crystal & space group & system & method & remark & highest phonon wavenumber at q = 0 (without LO–TO splitting) [cm⁻¹] & experiment \\
\hline
ordered Zn0.25Hg0.75Se0.5Te0.5 & Cmm2 & - & DFT (PBEsol) & without LO-TO splitting & 194 & - \\
Ca4LaB3O10 & Cm & at 7.5 GPa & r2SCAN meta-GGA & without LO-TO splitting & 1379 & - \\
GeSe & R-3m & [1-100], [11-20] shear strain component = +3.6% & vdW-DF3-opt2 & without LO-TO splitting & 248 & unstrained GeSe (gamma, hexagonal layered, P63mc): highest zone-centre phonon = 269 cm⁻¹ (Raman spectroscopy) \\
MgNiCuSn & F-43m & - & PET-OMat-S (machine-learned potential) & without LO-TO splitting & 254 & - \\